Computed values

Crystal & Symmetry & Case & Theory & Remark & Result & measured \\
\hline
tenorite (CuO) & - & - & r²SCAN+U & - & lattice parameter along the a axis 4.477 Å; lattice parameter b 3.672 Å; c-axis length 5.174 Å; β angle 93.75 degrees & a = 4.65, c = 5.11 Å (on the paper's own axes) \\
Pb7Bi4Se13 & C2/m & on the r2SCAN+rVV10 structure & DFT-HSE06 & - & theoretical bandgap energy 0.95 eV & band gap 0.29 eV (monoclinic) \\
scheelite-type HfGeO$_4$ & - & - & RPBE & - & volume 10.9 Å³ per atom & volume 10.34 Å³/atom (diffraction) \\
HgF & I4/mmm & - & HSE06, corrected for spin-orbit coupling & - & theoretical bandgap energy 2.99 eV & - \\
perovskite KMgF$_3$ & - & structure from r2SCAN relaxation & AFQMC & in a supercell of 10 atoms, carried to the infinite crystal by the RPA & volume 12.7 Å³ per atom & volume 12.70 Å³/atom (diffraction) \\
AlB2-type HfB$_2$ & P6/mmm & - & rev-vdW-DF2 & - & elastic stiffness c33 455 GPa; elastic stiffness c44 264 GPa; elastic stiffness c66 265 GPa & - \\
green phase BaHo$_2$CuO$_5$ & - & - & PBE+D3 & - & volume 13.5 Å³ per atom & volume 13.67 Å³/atom (diffraction) \\
Tl$_2$TeBr$_6$ & P4/mnc & r2SCAN+rVV10 optimized structure & HISS & - & theoretical lowest direct bandgap 3.06 eV & optical gap 2.06 eV (optical) \\
D03 Fe$_3$Ga & - & - & vdW-DF2 & - & lattice parameter along the a axis 5.899 Å & a = 5.812 Å \\
Mg$_2$Si & Fm$\bar{3}$m & structure from r2SCAN relaxation & QSGW with the vertex & - & theoretical bandgap energy 0.76 eV & band gap 0.8 eV (approximate value) \\
spinel Sn$_3$N$_4$ & - & - & B3LYP & - & lattice parameter along the a axis 9.105 Å & a = 9.037 Å (powder, neutron diffraction) \\
Tm$_2$S$_3$ & Ia$\bar{3}$ & - & RPBE & - & lattice parameter along the a axis 12.679 Å & a = 12.449 Å (θ, Mn2O3 type) \\